AuCu3N (Pm-3m, cubic); r2SCAN+SOC; volume: 12.0 Å³/atom
Cd2SrRb2S4 (C2/m, monoclinic), biaxially strained by +2% in the (001) plane; PET-OMAD-S (machine-learned potential); volume: 28.7 Å³/atom
PbGe4C (P3m1); HSEsol; volume: 19.7 Å³/atom
Sr2Zn3HgAl4 (Amm2); DFT-PBEsol; volume: 20.7 Å³/atom
Zn2AuNb (Cmmm, orthorhombic); BEEF-vdW; volume: 16.5 Å³/atom
PbCl2 (P2_1/m, monoclinic), biaxially strained by +0.5% in the (100) plane; hybrid DFT (HSE06); volume: 30.5 Å³/atom; vs observed: unstrained PbCl2 (Pnma): volume = 25.91 Å³/atom (diffraction)
Zn4STe3 (R3m); PBEsol+D3(BJ); volume: 24.8 Å³/atom
Li6SbAs (P-3m1), 2 + 2 superlattice; DFT-PBEsol; volume: 17.5 Å³/atom